yttrium tantalate [P-4m2], at 6 GPa by GW (G₀W₀@PBE) => calculated smallest direct gap 4.082 eV; vs expt.: YTaO4 (C2/c) at ambient pressure: optical gap = 5.0 eV (single crystal, absorption edge from Tauc plots of polarized transmittance)
InSc₂YN₄ [P4mm], at 2.5 GPa by GW (G₀W₀@PBE) => calculated smallest direct gap 1.171 eV
TiZrBa₂O₆ [Pmm2], at 12 GPa by HSE06 => calculated smallest direct gap 4.142 eV
WSTe [R3m], +1% biaxial strain in the (0001) plane, other dimensions held by HSE06@PBE => calculated smallest direct gap 1.940 eV
ordered ZnSe₀.₅Te₀.₅ [P3m1], +4.5% shear strain between [11-20] and [1-100] by HSE06@PBE => calculated smallest direct gap 1.075 eV; vs expt.: unstrained ZnSe0.5Te0.5 (alloy, F-43m): band gap = 2.3 eV
Sn₃Zn₂O₈ [C2/m], at 4.5 GPa by PBE0@PBE => calculated smallest direct gap 4.132 eV
TiZr₂HfO₈ [P2], +2.25% shear strain between [010] and [001] by GW (G₀W₀@PBE) => calculated smallest direct gap 4.729 eV
Al₃Ga₂InN₆ [P3m1] by HSE06@PBE => calculated smallest direct gap 2.358 eV
TiCl4 [P2/c] by HSE03 => calculated smallest direct gap 3.451 eV
ScMgKN₂ [P-4m2], +1.6% uniaxial strain along [001] by GW (G₀W₀@PBE) => calculated smallest direct gap 3.356 eV
magnesium iodide [R-3m], +3% biaxial strain in the (0001) plane, other dimensions held by HSEsol => calculated smallest direct gap 4.299 eV
WTiLi₂O₆ [R3] by PBE => calculated smallest direct gap 2.978 eV
ilmenite-type zinc metasilicate [R-3] by PBEsol => calculated smallest direct gap 4.073 eV
TiHfSrBaO₆ [F-43m], at 15 GPa by PBE => calculated smallest direct gap 2.659 eV
AlIn₂Sc₂N₅ [R3m], +0.8% biaxial strain in the (0001) plane by LAK => calculated smallest direct gap 2.335 eV
KLaZrTiO6 [P2/m], at 6 GPa by r2SCAN => calculated smallest direct gap 2.970 eV
PtNa₂O₂ [Immm], +1.5% uniaxial strain along [001], other dimensions held by HSE06 => calculated smallest direct gap 3.305 eV
SnCd₂GeO₆ [R3], at 12 GPa by LDA => calculated smallest direct gap 1.477 eV
RbF [Pm-3m] by B3LYP => calculated smallest direct gap 8.219 eV; vs expt.: RbF (NaCl structure, Fm-3m): band gap = 10.3 eV
GaIn₅Te₄Se₂, atomically thin sheet, +3% biaxial strain in its plane by PBE => calculated smallest direct gap 1.214 eV
Ti₂HfSr₃O₉ [P-3m1] by PBE => calculated smallest direct gap 2.538 eV
Pb₆SSe₅ [C2/m] by AM05 => calculated smallest direct gap 0.423 eV
lutetium stannate [Fd-3m] by PBE0 => calculated smallest direct gap 5.091 eV
MgKAs [P4/nmm], on the lattice of KMgSb by r²SCAN0 => calculated smallest direct gap 2.365 eV
In₃YN₄ [R-3m] by r2SCAN => calculated smallest direct gap 1.235 eV
RbCsTeI₆ [F-43m] by HSE06 => calculated smallest direct gap 2.183 eV
β-Ge3N4 [P63/m] by r2SCAN => calculated smallest direct gap 2.601 eV
magnesium hafnate [R3c] by HSE06 => calculated smallest direct gap 6.942 eV
NaBiTi2O6 [P4/mmm] by LDA => calculated smallest direct gap 2.280 eV; vs expt.: NaBiTi2O6 (alloy, R3c): band gap = 3.26 eV (diffuse reflectance)
ordered Ga₀.₅Al₀.₅N [P3m1], +1% uniaxial strain along [0001] by HSE06@PBE => calculated smallest direct gap 3.970 eV
CdSnO₂ [P2₁/m], on the lattice of SnZnO2 by PBEsol0 (remark: doubtful) => calculated smallest direct gap 2.187 eV
lanthanum lutetium oxide [P3m1], +0.8% biaxial strain in the (0001) plane by HSE06 => calculated smallest direct gap 6.050 eV; vs expt.: LaLuO3 (Pnma): optical gap = 5.6 eV (at an unstated temperature, on a single crystal)